Calculated properties

We ran PET-OMat-S (machine-learned potential) on CaCdO2 (space group P4/mmm) and found that its average volume per atom is 14 Å³/atom.
We ran RPBE on ScZnTlC2 (space group P-4m2) (at 20 GPa) and found that its average volume per atom is 14 Å³/atom.
When MnSiCO (space group Cm) (+1.5% biaxial strain in the (001) plane) is calculated with MACE-MPA-0 (machine-learned potential), the average volume per atom is 12 Å³/atom.
When Pd7Ge2Si2 (space group P3m1) is calculated with PBEsol, the average volume per atom is 16 Å³/atom.
We ran PBEsol on Al2PSb (space group R3m) and found that its average volume per atom is 25 Å³/atom.
We ran MACE-MPA-0 (machine-learned potential) on alpha-KHF2 (space group I4/mcm) (-0.75% strain applied along the [100] axis) and found that its average volume per atom is 14 Å³/atom. As measured, unstrained KHF2 (I4/mcm) has a volume of 13.68 Å³/atom (diffraction).
We ran PET-OMAD-S (machine-learned potential) on WMo2C3 (space group P-6m2) (at 9 GPa) and found that its average volume per atom is 10 Å³/atom.
We ran revPBE on BaSr2Co3O6 (space group C2) and found that its average volume per atom is 16 Å³/atom.
When MgAl2HfO6 (space group R32) is calculated with MACE-MPA-0 (machine-learned potential), the average volume per atom is 10 Å³/atom.
We ran PET-OMat-S (machine-learned potential) on MoRe (space group P3m1) (at 16 GPa) and found that its average volume per atom is 15 Å³/atom.
When Li2ZnTiH8 (space group P-1) (at 10 GPa) is calculated with PBEsol, the average volume per atom is 6 Å³/atom.
We ran LDA on Na3Hg (space group Fm-3m) (at 3 GPa) and found that its average volume per atom is 22 Å³/atom.
When Pr3Fe3Ga4Al4 (space group Immm) is calculated with PBE, the average volume per atom is 19 Å³/atom.
When ScNbO4 (space group P-4m2) is calculated with PBEsol, the average volume per atom is 10 Å³/atom.
We ran r2SCAN on Mg2CdZnO4 (space group P3m1) (P3m1-type order, 20% pairs of dissimilar atoms) and found that its average volume per atom is 13 Å³/atom.
When Sc3InN4 (space group C2/m) is calculated with PBE, the average volume per atom is 12 Å³/atom.